Computed values

PBEsol gives CuBiOTe [P4/nmm] (+1% biaxial strain in the (100) plane) a mean atomic volume of 19.3 Å3/atom. rev-vdW-DF2 gives WNiAl$_3$ intermetallic [I4mm, #107] (at a pressure of 7.5 GPa) a density of states N(E) averaged over approximately E$_F$ ± 0.2 eV of 0.613 states/eV per atom. PBEsol gives ordered Ba$_{1.5}$Sr$_{1.5}$MnN$_3$ [P$\bar{6}$, #174] ((0001) in-plane biaxial strain of +4.5%, no out-of-plane cell relaxation) a net magnetic moment μ of 0.15 Bohr magnetons per atom. PBEsol predicts that fluorite-type Al$_2$Au (constrained to the AuGa$_2$ lattice) has a bulk modulus of 92 GPa. r2SCAN gives ordered In$_{0.5}$AlGa$_{0.5}$O$_3$ [R3, #146] (remark: doubtful) a directionally averaged hole effective mass (harmonic mean) of 1.718 m₀. PET-OMAD-S+D3(BJ) (machine-learned potential) predicts that Al$_2$In$_2$OS$_5$ [C2, #5] (uniaxial strain ∥ [100]: +1%) has a strain energy of 0.502 meV atom⁻¹ and a σ (uniaxial, tension positive) of 0.934 GPa. GW (G₀W₀@PBE) predicts that Na2S [P42/mnm] (remark: doubtful: the k-mesh, or the interpolation on it, may be too coarse) has a calculated E$_g$^dir of 2.731 eV. PBEsol gives cubic BaO$_3$Sn [Pm$\bar{3}$m, #221] (uniaxial strain ∥ [001]: +0.5%) a mean atomic volume of 14.1 Å3/atom. Experimentally, unstrained BaO3Sn (Pm-3m) has a volume of 13.87 Å³/atom (diffraction). PBEsol gives Fe2PtPd [P4/mmm] (-1% biaxial strain in the (100) plane) a c lattice constant of 3.657 Å, a crystallographic density D$_x$ of 13.03 g cm⁻³, an average nearest-neighbour interatomic distance of 2.621 Å, a shortest bond length from Pt to its first coordination sphere of 2.621 Å, a d$_{max}$ from Pt to its first coordination shell of 2.684 Å and an ε$_⊥$ (normal to the (100) plane) of 1.140 %. LDA gives rock salt AsSn a mean atomic volume of 23.3 Å3/atom. HSE06@PBE predicts that ordered In$_{0.25}$Al$_{0.75}$N [Cm, #8] (uniaxial strain ∥ [010]: -1.5%) has a calculated E$_g$^dir of 3.423 eV. PBEsol gives the lithium magnesium chloride LiMgCl$_2$ [P4/mmm, #123] (at a pressure of 10 GPa) a mean atomic volume of 17.1 Å3/atom. PBEsol gives the yttrium scandium aluminum oxide YScAl$_2$O$_6$ [P2$_1$/c, #14] (at a pressure of 7.5 GPa) a calculated E$_g$^dir of 3.466 eV. HSE06@PBE gives an isolated sheet of CdH$_2$O$_2$ (biaxial in-plane strain ε = -2%) an IP of 5.58 eV. HSE06 predicts that an isolated sheet of GeTe has a calculated E$_g$^dir of 1.159 eV. SevenNet-0 (machine-learned potential) predicts that Bi$_2$SeTe$_2$ [R$\bar{3}$m, #166] (remark: doubtful: it includes the strain energy of another functional's geometry) has a heat of formation of -0.32 eV per atom. When it is measured, the formation enthalpy is -112 kJ/mol, or -0.232 eV/atom. r2SCAN gives ordered Si$_{0.25}$Ge$_{0.75}$O$_2$ [C2, #5] (uniaxial strain ∥ [010]: -2%) a d$_{max}$ from O to its first coordination shell of 1.750 Å and a mean transverse normal strain of 0.388 %. PBE predicts that the copper hafnium nitride CuHfN$_2$ [P3m1, #156] (uniaxial strain ∥ [0001]: -1.5%) has a length of lattice vector a of 3.264 Å, a c lattice constant of 5.123 Å, a crystallographic density D$_x$ of 9.490 g cm⁻³, an average nearest-neighbour interatomic distance of 2.014 Å, a shortest bond length from Cu to its first coordination sphere of 1.921 Å and a d$_{max}$ from Cu to its first coordination shell of 2.097 Å. revPBE gives an isolated sheet of ordered GeS$_{0.5}$Se$_{0.5}$ (biaxial in-plane strain ε = +1.2%) (remark: doubtful: it relaxed to a cell whose proportions differ from the given one's by over 8%) a strain energy of 1.158 meV atom⁻¹ and a mean in-plane stress (σ$_{xx}$ + σ$_{yy}$)/2 (negative in compression) of 0.392 N/m. PET-OMat-S (machine-learned potential) predicts that fcc In has a mean atomic volume of 27.5 Å3/atom. When In (I4/mmm) is measured, the volume is 26.14 Å³/atom (diffraction). r2SCAN predicts that the barium zirconium tin oxide Ba$_2$ZrSnO$_6$ [Fm$\bar{3}$m, #225] has a heat of formation of -3.10 eV per atom. WC predicts that the tantalum tungsten hafnium carbide Ta$_3$WHfC$_5$ [Imm2, #44] has a density of states N(E) averaged over approximately E$_F$ ± 0.2 eV of 0.330 states/eV per atom. PBE gives ordered Mg$_{0.5}$Zn$_{0.5}$Si$_{0.5}$Ge$_{0.5}$O$_3$ [R3, #146] (under biaxial strain of -3% in the (0001) plane) a length of lattice vector a of 4.762 Å, a c lattice constant of 14.14 Å, a crystallographic density D$_x$ of 5.138 g cm⁻³, an average nearest-neighbour interatomic distance of 1.837 Å, a shortest bond length from Ge to its first coordination sphere of 1.849 Å and a d$_{max}$ from Ge to its first coordination shell of 1.938 Å. r2SCAN gives ordered Cd$_{0.5}$Zn$_{0.5}$Ge$_2$O$_5$ [Amm2, #38] a calculated band gap of 2.04 eV.